Cd2SeTe (P3m1); PBE+D3; softest optical mode frequency at q = 0 (negative if unstable): 28.92 cm^-1
hexagonal zirconium nitride (ZrN) (P63/mmc, No. 194), (10-10)-plane biaxial strain: +2.25%, cell clamped out of plane; PET-OMat-S (machine-learned potential); softest optical mode frequency at q = 0 (negative if unstable): 144.5 cm^-1
tetragonal titanium dioxide (TiO2) (P42/nmc, No. 137), in the unit cell of HfO2; PBEsol; softest optical mode frequency at q = 0 (negative if unstable): -124.1 cm^-1
orthorhombic ordered Sn0.5Ge0.5O2 (Cmmm, No. 65), +1.5% [010]/[001] shear strain; SevenNet-0 (machine-learned potential); softest optical mode frequency at q = 0 (negative if unstable): 132.9 cm^-1
monoclinic ordered ZnSe0.25Te0.75 (Pm, No. 6); Stillinger-Weber (force field); softest optical mode frequency at q = 0 (negative if unstable): 65.51 cm^-1
cubic YHF (F-43m, No. 216), pressure: 12 GPa; PBEsol; softest optical mode frequency at q = 0 (negative if unstable): 369.5 cm^-1
cubic yttrium calcium selenide Y2CaSe4 (Fd-3m, No. 227); PET-OMAD-S (machine-learned potential); softest optical mode frequency at q = 0 (negative if unstable): 41.42 cm^-1
gamma-aluminum hydride, +2% uniaxial deformation along [100]; PBEsol; softest optical mode frequency at q = 0 (negative if unstable): 111.4 cm^-1; mean high-frequency relative permittivity: 4.254
orthorhombic ordered FeSn0.25Ge1.75 (Amm2, No. 38); SevenNet-l3i5 (machine-learned potential); softest optical mode frequency at q = 0 (negative if unstable): -66.71 cm^-1
rhombohedral silver sodium oxide AgNa3O2 (R-3m, No. 166); MACE-MPA-0 (machine-learned potential); softest optical mode frequency at q = 0 (negative if unstable): -78.39 cm^-1
Ge2ZrSnO6 (R3m), at 6 GPa; PBEsol; softest optical mode frequency at q = 0 (negative if unstable): 16.80 cm^-1; mean high-frequency relative permittivity: 5.051; n_avg (long-wavelength limit, mean over directions): 2.247; birefringence (ne − no): -0.070
Ga4PAs2Sb (P3m1); GFN1-xTB (tight binding); softest optical mode frequency at q = 0 (negative if unstable): 26.64 cm^-1
cubic Na3AsSe4 (I-43m, No. 217); PET-OMAD-S (machine-learned potential); softest optical mode frequency at q = 0 (negative if unstable): 60.56 cm^-1
Ge5S2Se3 (C2/m); MACE-MPA-0 (machine-learned potential); softest optical mode frequency at q = 0 (negative if unstable): -71.00 cm^-1
rhombohedral antimony telluride (Sb2Te3) (R-3m, No. 166), under biaxial strain of -1% in the (0001) plane; PBE+D3(BJ); softest optical mode frequency at q = 0 (negative if unstable): 52.09 cm^-1
GeSe, sheet, +2.25% uniaxial strain along a shortest lattice vector; LDA; softest optical mode frequency at q = 0 (negative if unstable): 43.92 cm^-1
cubic intermetallic NaAu2 (Fd-3m, No. 227), under biaxial strain of -1.5% in the (001) plane; PBEsol; softest optical mode frequency at q = 0 (negative if unstable): 49.80 cm^-1
rhombohedral tin zirconium oxide SnZrO3 (R3m, No. 160), under biaxial strain of -0.5% in the (0001) plane; PBE+D3(BJ)-ATM; softest optical mode frequency at q = 0 (negative if unstable): 136.6 cm^-1; mean high-frequency relative permittivity: 5.833; n_avg (long-wavelength limit, mean over directions): 2.415; birefringence (ne − no): -0.108
monoclinic silica (SiO2) (Cc, No. 9); PBE; softest optical mode frequency at q = 0 (negative if unstable): 44.36 cm^-1; mean high-frequency relative permittivity: 2.185 [observed: SiO2 (amorphous): electronic permittivity = 2.13]
wurtzite aluminum antimonide (P63mc, No. 186); PET-MAD-S 1.6+D3(BJ) (machine-learned potential); softest optical mode frequency at q = 0 (negative if unstable): 47.37 cm^-1
orthorhombic GeTiO3 (Amm2, No. 38); PBE; softest optical mode frequency at q = 0 (negative if unstable): -167.2 cm^-1; mean high-frequency relative permittivity: 6.448; n_avg (long-wavelength limit, mean over directions): 2.539
tetragonal indium sodium silver oxide InNa2AgO2 (I4mm, No. 107); MACE-MPA-0+D3(BJ) (machine-learned potential); softest optical mode frequency at q = 0 (negative if unstable): 42.27 cm^-1
tetragonal niobium zirconium nitride NbZrN2 (P4/mmm, No. 123); PET-OMAD-S (machine-learned potential); softest optical mode frequency at q = 0 (negative if unstable): -48.80 cm^-1
monoclinic ordered Sc0.75In0.25N (C2/m, No. 12), (001)-plane biaxial strain: +2.25%, cell clamped out of plane; PBE; softest optical mode frequency at q = 0 (negative if unstable): 108.8 cm^-1; mean high-frequency relative permittivity: 9.842; n_avg (long-wavelength limit, mean over directions): 3.137
hcp copper (P63/mmc, No. 194); PET-OMat-S (machine-learned potential); softest optical mode frequency at q = 0 (negative if unstable): 101.7 cm^-1
WMoS4, sheet, +3.2% uniaxial strain along a shortest lattice vector; PBEsol; softest optical mode frequency at q = 0 (negative if unstable): 143.3 cm^-1
β-silicon nitride; PBEsol; softest optical mode frequency at q = 0 (negative if unstable): 174.1 cm^-1; mean high-frequency relative permittivity: 4.317 [observed: electronic permittivity = 4]
cubic copper tantalum telluride (Cu3TaTe4) (P-43m, No. 215); PBE; softest optical mode frequency at q = 0 (negative if unstable): 62.84 cm^-1; mean high-frequency relative permittivity: 8.927; n_avg (long-wavelength limit, mean over directions): 2.988; birefringence (ne − no): 0.000
aluminum gallium selenide AlGa5Se6, 2D form, +1.5% in-plane biaxial strain; PET-MAD-S 1.6+D3(BJ) (machine-learned potential); softest optical mode frequency at q = 0 (negative if unstable): 55.24 cm^-1
tetragonal ordered ZnS0.5Se0.5 (P-4m2, No. 115), under biaxial strain of +1% in the (001) plane; PBE; softest optical mode frequency at q = 0 (negative if unstable): 82.48 cm^-1; mean high-frequency relative permittivity: 6.634; n_avg (long-wavelength limit, mean over directions): 2.576
orthorhombic strontium copper titanium selenide SrCu2TiSe4 (Ama2, No. 40); PET-OMAD-S (machine-learned potential); softest optical mode frequency at q = 0 (negative if unstable): 37.80 cm^-1
tetragonal zirconium germanate (ZrGeO4) (I-4m2, No. 119); PBEsol; softest optical mode frequency at q = 0 (negative if unstable): 153.3 cm^-1; mean high-frequency relative permittivity: 4.423; n_avg (long-wavelength limit, mean over directions): 2.103; birefringence (ne − no): 0.022